First-principles data

Ta4TiW5 [P4/mmm, tetragonal]
functional: DFT-PBEsol
volume: 16.3 Å³/atom

ScTiCo4Al2 [P4/mmm, tetragonal]
functional: r2SCAN+rVV10
volume: 12.5 Å³/atom

rock salt CdS
functional: PET-OMAD-S (machine-learned potential)
volume: 19.7 Å³/atom
experimental value: CdS (F-43m): volume = 24.81 Å³/atom (diffraction)

ordered ScTe0.5Se1.5 [P1, triclinic], under biaxial strain of -1.5% in the (010) plane
functional: DFT-PBEsol
volume: 24.4 Å³/atom

Mg2Y3Zn [P-3m1, trigonal]
functional: r2SCAN+SOC
volume: 25.9 Å³/atom

ordered In0.5Al0.5P [P3m1, trigonal], -0.75% strain applied along the [0001] axis
functional: DFT (r2SCAN)
volume: 22.9 Å³/atom

K2CdSnS3Se [Cm, monoclinic]
functional: hybrid DFT (HSE06)
volume: 29.3 Å³/atom

Li2Ca2PAs [P-6m2, hexagonal]
functional: DFT-PBEsol
volume: 19.4 Å³/atom

CdP2 [Pna2_1, orthorhombic], -0.5% strain applied along the [010] axis
functional: DFT (r2SCAN)
volume: 23.3 Å³/atom
experimental value: unstrained CdP2 (Pna21): volume = 23.07 Å³/atom (diffraction)

CuHg2InSe4 [Cm, monoclinic]
functional: DFT-PBEsol
volume: 26.3 Å³/atom

HgSc2Se2Te2 [C2, monoclinic], under biaxial strain of -1.5% in the (001) plane
functional: DFT-PBEsol
volume: 31.2 Å³/atom

Pb2CdO2I2 [C2/m, monoclinic]
functional: r2SCAN+rVV10
volume: 25.4 Å³/atom

Ba4As2HBr [R-3m], -1.5% biaxial strain in the (0001) plane
functional: hybrid DFT (HSE06)
volume: 35.4 Å³/atom

L10 NiFe [P4/mmm], +1.5% uniaxial strain along [100]
functional: DFT-PBEsol
volume: 10.9 Å³/atom
experimental value: unstrained NiFe (P4/mmm): volume = 11.49 Å³/atom (diffraction)

ordered GeSe0.5Te0.5 [R3m, rhombohedral], under biaxial strain of +2% in the (0001) plane
functional: DFT (LDA)
volume: 25.6 Å³/atom

NaCuS [P4/nmm, tetragonal]
functional: hybrid DFT (HSE06)
volume: 17.0 Å³/atom